According to r2SCAN, Ca3ZnO [Pm-3m] (-2% biaxial strain in the (110) plane) has an average volume per atom of 22 Å³ per atom.

At the rev-vdW-DF2 level, GeSb2SeTe3 [Pm] ((001) biaxial strain, ε∥ = -3%, ε⊥ = 0) shows an avg. NN distance rNN of 2.891 Å, a shortest bond length from Sb to its first coordination sphere of 2.943 Å and a distance from Sb to its farthest first-shell neighbor of 3.156 Å.

According to MACE-MPA-0 (machine-learned potential), BaMn2PAs [I4mm] has a formation enthalpy of -0.7 eV/atom.

According to PBEsol+DMFT, NiVO4 [P2/c] (at 6 gigapascals) has a largest long-lived d-shell local moment in the paramagnetic state of 0.804 Bohr magnetons, a largest instantaneous d-shell moment m_inst of 1.399 Bohr magnetons and a quasiparticle mass renormalisation of 2.763.

According to HSE06, Cd4S3Se [Pm] has an electron band mass of 0.15 m₀.

According to PBEsol, PtPd2Cu [P4/mmm] has an average DOS within approximately ±0.2 eV of the Fermi level of 0.942 states/eV per atom, a mean Fermi speed of 3.957 10⁵ m/s, a Hill shear modulus of 66.10 GPa, a modulus of elasticity (Hill average) of 179.9 GPa, an elastic stiffness c11 of 267.9 GPa and an elastic stiffness c12 of 177.7 GPa.

At the SevenNet-l3i5+D3(BJ) (machine-learned potential) level, dry ice (carbon dioxide) (at 1 gigapascals) shows an average volume per atom of 13 Å³ per atom. When CO2 (Pa-3) at ambient pressure is measured, the volume is 14.82 Å³/atom (150 K, diffraction).

At the RPA@r2SCAN level, Hf2VMoN2 [Amm2] shows a formation enthalpy of -0.9 eV/atom.

At the vdW-DF2 level, PbZnSSe [R3m] (remark: doubtful: it includes the strain energy of another functional's geometry) shows a formation enthalpy of -0.6 eV/atom.

According to HSE06+D3, Ga7AlSe5S3 [P3m1] has an average volume per atom of 24 Å³ per atom.

At the rVV10 level, Ge2H8N2 [P2_1/c] (remark: doubtful) shows a hole effective mass (harmonic mean over directions) of 3.002 m₀.

According to PBEsol+DMFT, CuZn2P2O8 [P-1] ((100) biaxial strain, ε∥ = -3.6%, ε⊥ = 0) has a calculated energy band gap of 4.0 eV.

At the PBEsol level, La3GeS2 [C2/m] (Immm order) shows an average volume per atom of 26 Å³ per atom.

At the r2SCAN level, InTi4NiSe8 [F-43m] (remark: doubtful) shows a formation enthalpy of -1.1 eV/atom.

At the TASK level, Ba2LaRuO6 [R-3] (uniaxially strained by +1.6% along [1-100]) shows a largest on-site spin moment of 2.177 Bohr magnetons. As measured, unstrained Ba2LaRuO6 (P-1) has an ordered moment of 1.96 μB (powder, for Ru, neutron diffraction).

At the SOGGA level, MnCo2Al5 [I4/mmm] shows an average volume per atom of 13 Å³ per atom.